First-principles data

La$_6$LuScO$_2$ (Fm$\bar{3}$m, cubic), +0.5% biaxial strain in the (001) plane by HSE06 (remark: without LO-TO splitting) → highest-frequency Γ mode without LO–TO splitting 296 cm-1
WP2 (C2/m), +3% uniaxial strain along [100] by r²SCAN (remark: without LO-TO splitting) → highest-frequency Γ mode without LO–TO splitting 449 cm-1; vs lab value: unstrained WP2 (C2/m): highest zone-centre phonon = 508 cm⁻¹ (single crystal, Raman scattering)
VRh$_3$ (Pm$\bar{3}$m, cubic), +2.4% uniaxial strain along [001] by r²SCAN (remark: without LO-TO splitting) → highest-frequency Γ mode without LO–TO splitting 230 cm-1
NiAu4Ag (P4/mmm) by MACE-MPA-0 (machine-learned potential) (remark: without LO-TO splitting) → highest-frequency Γ mode without LO–TO splitting 178 cm-1
Pt$_4$Pd$_6$LiAu (I4/mmm, tetragonal) by MACE-MPA-0 (machine-learned potential) (remark: without LO-TO splitting) → highest-frequency Γ mode without LO–TO splitting 300 cm-1
Hf$_4$SiC$_2$P (P$\bar{6}$m2, hexagonal) by PET-OMAD-S (machine-learned potential) (remark: without LO-TO splitting) → highest-frequency Γ mode without LO–TO splitting 554 cm-1
HgRh$_2$NiC (P4/mmm, tetragonal) by r²SCAN (remark: without LO-TO splitting) → highest-frequency Γ mode without LO–TO splitting 411 cm-1
Ac$_2$YTl$_3$Te$_6$ (C2/m, monoclinic), +2% biaxial strain in the (010) plane, other dimensions held by GGA-PBEsol (remark: without LO-TO splitting) → highest-frequency Γ mode without LO–TO splitting 137 cm-1
In$_2$BiSbS$_2$ (Cm, monoclinic) by HSE06+D3(BJ) (remark: without LO-TO splitting) → highest-frequency Γ mode without LO–TO splitting 279 cm-1
ZrRh2Au (P4/mmm) by rev-vdW-DF2 (remark: without LO-TO splitting) → highest-frequency Γ mode without LO–TO splitting 198 cm-1
ordered In$_{0.2}$Al$_{0.8}$P$_{0.4}$Sb$_{0.6}$ (R3m, rhombohedral) by GGA-PBEsol (remark: without LO-TO splitting) → highest-frequency Γ mode without LO–TO splitting 418 cm-1
YAu2Tl (Fm-3m) by r²SCAN (remark: without LO-TO splitting) → highest-frequency Γ mode without LO–TO splitting 123 cm-1
HfS6TiZr (P3m1, No. 156) by r²SCAN+D3(BJ) (remark: without LO-TO splitting) → highest-frequency Γ mode without LO–TO splitting 369 cm-1
Ti6BAs2 (P-62m) by HSE06 (remark: without LO-TO splitting) → highest-frequency Γ mode without LO–TO splitting 617 cm-1
NbMoIr$_2$Al$_4$ (P$\bar{4}$m2, tetragonal) by PET-OMat-S (machine-learned potential) (remark: without LO-TO splitting) → highest-frequency Γ mode without LO–TO splitting 380 cm-1
AuHg$_2$BSe$_4$ (I$\bar{4}$, tetragonal) by GGA-PBEsol (remark: without LO-TO splitting) → highest-frequency Γ mode without LO–TO splitting 526 cm-1
PbSi$_3$Ge$_4$ (R3m, rhombohedral), -0.75% biaxial strain in the (0001) plane by GGA-PBEsol (remark: without LO-TO splitting) → highest-frequency Γ mode without LO–TO splitting 381 cm-1
CsGaS$_2$ (R$\bar{3}$m, rhombohedral), on the lattice of CsScS2 by r²SCAN (remark: without LO-TO splitting) → highest-frequency Γ mode without LO–TO splitting 283 cm-1
Ga$_6$PAs$_5$ (C222, orthorhombic) by GFN1-xTB (tight binding) (remark: without LO-TO splitting) → highest-frequency Γ mode without LO–TO splitting 301 cm-1
YNbGe (P4/nmm, tetragonal) by GGA-PBEsol (remark: without LO-TO splitting) → highest-frequency Γ mode without LO–TO splitting 248 cm-1
Fe$_2$Pt$_3$Mn (C2/m, monoclinic) by GGA-PBEsol (remark: not the ground state; without LO-TO splitting) → highest-frequency Γ mode without LO–TO splitting 246 cm-1
ScPt$_5$Al$_2$ (I4/mmm, tetragonal), on the lattice of YPt5Al2 by PET-OMat-S (machine-learned potential) (remark: without LO-TO splitting) → highest-frequency Γ mode without LO–TO splitting 319 cm-1
CuAl (Pm$\bar{3}$m, cubic), +0.8% biaxial strain in the (001) plane by PET-OMat-S (machine-learned potential) (remark: without LO-TO splitting) → highest-frequency Γ mode without LO–TO splitting 247 cm-1
Ir$_5$Ni (P4/mmm, tetragonal), +2% biaxial strain in the (110) plane, other dimensions held by SevenNet-0 (machine-learned potential) (remark: without LO-TO splitting) → highest-frequency Γ mode without LO–TO splitting 146 cm-1
SrNi$_2$Si$_2$ (I4/mmm, tetragonal), -3.6% biaxial strain in the (001) plane by r²SCAN (remark: without LO-TO splitting) → highest-frequency Γ mode without LO–TO splitting 379 cm-1
SAt (P$\bar{1}$, triclinic) by BEEF-vdW (remark: doubtful: it relaxed to a cell whose proportions differ from the given one's by over 8%; without LO-TO splitting) → highest-frequency Γ mode without LO–TO splitting 442 cm-1
ordered Sr$_{0.5}$Ca$_{0.5}$PtGa$_2$ (Amm2, orthorhombic) by PET-OMat-S (machine-learned potential) (remark: without LO-TO splitting) → highest-frequency Γ mode without LO–TO splitting 189 cm-1
Cd2Zn4Se4STe (P1), on the lattice of Mg2Zn4Se4STe by GGA-PBEsol (remark: without LO-TO splitting) → highest-frequency Γ mode without LO–TO splitting 317 cm-1
BAl$_2$N$_3$ (Cc, monoclinic) by GGA-PBEsol (remark: without LO-TO splitting) → highest-frequency Γ mode without LO–TO splitting 848 cm-1
ordered GaTe$_{0.25}$Se$_{0.25}$S$_{0.5}$ (Cm, monoclinic), +2% biaxial strain in the (100) plane by r²SCAN+D3(BJ) (remark: without LO-TO splitting) → highest-frequency Γ mode without LO–TO splitting 332 cm-1
ordered Ta$_{1.5}$Nb$_{0.5}$W (P4/mmm, tetragonal) by HSE12 (remark: without LO-TO splitting) → highest-frequency Γ mode without LO–TO splitting 206 cm-1
Ba$_3$Ca$_2$SnS$_6$ (C2, monoclinic) by GGA-PBEsol (remark: without LO-TO splitting) → highest-frequency Γ mode without LO–TO splitting 252 cm-1